With DSH, we obtain for CaAgTeI (R-3m) a calculated minimum direct band gap of 3.603 eV.
Calculations on MgSiO$_{3}$ (magnesium metasilicate) (P2$_{1}$/m) with HSE06+D3 yield a calculated minimum direct band gap of 6.937 eV. Experiment gives MgSiO3 (enstatite, Pbca) a band gap of 8.8 eV (300 K, normal-incidence specular reflectance).
With r2SCANh, we obtain for ZnCd2HgS4 (P-42m) a calculated minimum direct band gap of 1.762 eV.
Calculations on Si$_{3}$GeC$_{6}$ (Cm) (biaxially strained by -0.75% in the (100) plane) with RS-DDH yield a calculated minimum direct band gap of 1.826 eV.
With DFT-r2SCAN, we obtain for PdBaO$_{3}$ (R$\bar{3}$) (constrained to the CaPdO$_{3}$ lattice) a calculated minimum direct band gap of 1.007 eV.
With PBE0, we obtain for Tl$_{3}$SbS$_{3}$ (R3m) a calculated minimum direct band gap of 2.672 eV.
Calculations on ZnCuAgGeTe$_{4}$ (I$\bar{4}$) (biaxially strained by +0.75% in the (001) plane) with DFT-HSE06 (remark: doubtful) yield a calculated minimum direct band gap of 0.406 eV.
Calculations on Bi$_{2}$CdZn$_{3}$P$_{2}$N$_{8}$ (P1) with HISS yield a calculated minimum direct band gap of 3.143 eV.
With DFT (LDA), we obtain for AgK$_{2}$RbO$_{2}$ (I4/mmm) a calculated minimum direct band gap of 1.569 eV.
With DFT-PBEsol, we obtain for delafossite silver indium oxide (R$\bar{3}$m) a calculated minimum direct band gap of 1.010 eV. Experimentally, it has a smallest direct gap of 3.0 eV (3-layer polytype, powder, diffuse reflectance).
With DFT-HSE06, we obtain for Ga$_{2}$In$_{2}$S$_{5}$Se (C2) (-3% uniaxial strain parallel to [100]) a calculated minimum direct band gap of 1.190 eV, an elastic strain energy of 5.318 meV/atom and a tension-positive uniaxial stress of -2.837 GPa.
Calculations on alpha-tin monosulfide (Pnma) (biaxially strained by +2% in the (100) plane) with DFT-HSE06 (remark: doubtful: the result may owe much to the strain of another method's geometry) yield a calculated minimum direct band gap of 1.782 eV. Measurements on unstrained SnS (orthorhombic, Pnma) find a smallest direct gap of 1.3 eV (approximate).
Calculations on Mo$_{2}$YLaN$_{6}$ (Pm) (+2.4% uniaxial strain parallel to [001]) with DFT-r2SCAN yield a calculated minimum direct band gap of 1.478 eV.
With r2SCAN+rVV10+SOC, we obtain for Mg$_{4}$Cl$_{3}$FAt$_{4}$ (I$\bar{4}$2m) a calculated minimum direct band gap of 1.633 eV.
Calculations on TiZrZn$_{2}$O$_{6}$ (R3) with DFT-r2SCAN yield a calculated minimum direct band gap of 3.632 eV.
With HISS+SOC, we obtain for AlGa$_{2}$InSb$_{4}$ (R3m) a calculated minimum direct band gap of 0.517 eV and a hole conductivity effective mass (directional harmonic mean) of 0.102 m₀.
With DD-r2SCANH, we obtain for rocksalt barium oxide (Fm$\bar{3}$m) (under biaxial strain of +1% in the (110) plane, other dimensions fixed) a calculated minimum direct band gap of 4.218 eV. In experiments on unstrained BaO (NaCl type, Fm-3m), the smallest direct gap is 3.98 eV (single crystal, 2 K, direct gap at X point).
Calculations on Zn$_{2}$Cd$_{3}$S$_{4}$Se (R3m) (uniaxial [11$\bar{2}$0] strain of -1.5%, laterally clamped) with DFT-r2SCAN yield a calculated minimum direct band gap of 1.205 eV.
With DFT-r2SCAN, we obtain for ferroelectric lithium niobate (R3c) (at 6 GPa) a calculated minimum direct band gap of 4.125 eV. Experiment gives LiNbO3 (R3c) at ambient pressure a smallest direct gap of 4.0 eV (single crystal, 298 K, direct transition).
Calculations on PbSrBa$_{2}$Se$_{4}$ (P2/m) with B3PW91 yield a calculated minimum direct band gap of 3.366 eV.
Calculations on AlAgCl$_{3}$Br (P1) with DFT-HSE06 yield a calculated minimum direct band gap of 5.117 eV.
Calculations on Lu2Si2O7 (C2/m) (at 4 GPa) with DFT-HSE06 yield a calculated minimum direct band gap of 6.600 eV. Measurements on Lu2Si2O7 (C2/m) at ambient pressure find an optical gap of 7.15 eV (10 K, exciton peak in synchrotron VUV luminescence excitation).
With DFT-HSE06, we obtain for CsNO$_{2}$ (cesium nitrite) (Imm2) a calculated minimum direct band gap of 4.585 eV.
With DFT-HSE06, we obtain for GeSi$_{2}$C$_{3}$ (Cm) (biaxially strained by +2% in the (001) plane) a calculated minimum direct band gap of 2.459 eV.
Calculations on SnCaF$_{6}$ (Fm$\bar{3}$m) with r2SCAN-L yield a calculated minimum direct band gap of 5.959 eV.
Calculations on Na2CdPbO4 (I-42m) with TASK yield a calculated minimum direct band gap of 2.081 eV.
With DFT-r2SCAN, we obtain for wurtzite beryllium telluride (P6$_{3}$mc) a calculated minimum direct band gap of 3.202 eV. When BeTe (F-43m) is measured, the smallest direct gap is 4.1 eV (298 K).
With DFT-r2SCAN, we obtain for BePb3S2Te2 (R3m) a calculated minimum direct band gap of 0.954 eV.
With HSEsol, we obtain for AlGaN$_{2}$ (Pmmn) (at 8 GPa) a calculated minimum direct band gap of 4.006 eV.
With rev-vdW-DF2, we obtain for Hf2SSe3 (P-1) a calculated minimum direct band gap of 0.499 eV. Experiment gives Hf2SSe3 (alloy, P-3m1) a band gap of 1.35 eV (300 K, optical absorption edge).
With r2SCAN+D3(BJ), we obtain for Hf$_{2}$GeS$_{4}$Se$_{2}$ (Cm) (uniaxial [010] strain of -1.5%, laterally clamped) a calculated minimum direct band gap of 0.781 eV.
With DFT-PBEsol, we obtain for Ca$_{2}$KRbP$_{2}$ (P4mm) a calculated minimum direct band gap of 1.800 eV.